DFT results

formula	symmetry	system	experimental value	functional	remark	result
CrRhPtPd	P4mm	+3% biaxial strain in the (100) plane	-	vdW-DF-cx	-	density of states within about 0.4 eV of the Fermi energy 1.073 states/eV per atom; largest local magnetic moment (spin contribution) 2.325 Bohr magnetons
HfO6Sc2Sr	No. 148	-	-	LAK	-	V/N 14 Å3/atom
C3H12InN	No. 160	external pressure of 3 GPa	-	r2SCAN+D3(BJ)	doubtful	me* 2.13 m₀
CdCu2O4Zn	No. 65	-	-	SevenNet-0 (machine-learned potential)	-	V/N 11 Å3/atom
Al3Ga5S3Se5	No. 156	-	-	rev-vdW-DF2	-	orientationally averaged effective hole mass (harmonic average) 0.424 m₀
HfZr2Pd4As4	Pm	+2.25% uniaxial strain along [001], other dimensions held	-	r2SCAN meta-GGA	-	calculated Eg 0.0 eV
C4H9NO2Se	P-1	+0.5% uniaxial strain along [010]	-	r2SCAN+D3(BJ)	doubtful	orientationally averaged effective hole mass (harmonic average) 2.652 m₀
Cd6S5Te	No. 146	+1% axial strain in the [1-100] direction	-	GW (G0W0 from r2SCAN)	-	calculated minimum vertical band gap 1.866 eV
Ta2AgCo3Ni2	Cmmm	-	-	DFT (PBEsol)	without LO-TO splitting	highest Γ-point phonon frequency 279 cm-1
Cu2InSn	No. 26	-	-	HSE06 hybrid DFT	doubtful	density of states within about 0.2 eV of the Fermi energy 0.282 states/eV per atom
MoO9Sr3Y2	No. 164	-	-	GW (G0W0 from r2SCAN)	-	calculated minimum vertical band gap 3.703 eV
Ir2Ti	No. 62	-	-	r2SCAN+D3(BJ)-ATM	-	heat of formation -0.8 eV atom⁻¹
GeSi3Sr2Zn4	No. 115	-1% isotropic strain within the (001) plane	-	r2SCAN meta-GGA	-	a 4.258 Å; unit-cell edge length c 10.54 Å; D_calc 5.155 g/cm^3; average nearest-neighbor distance 2.649 Å; d_min(Ge–first shell) 2.565 Å; largest Ge–ligand distance in the first coordination shell 2.565 Å
Mg2CdZnTe4	Pmm2	-	-	r2SCAN meta-GGA	-	V/N 33 Å3/atom
Ca4Sn2S3O5	Pm	+1% biaxial strain in the (001) plane	-	r2SCAN meta-GGA	-	me* 0.35 m₀
Pb4Fe3O8Cl	P4/mmm	at 3 GPa	Pb4Fe3O8Cl (P4mm) at ambient pressure: volume = 14.70 Å³/atom (diffraction)	SevenNet-0 (machine-learned potential)	-	V/N 15 Å3/atom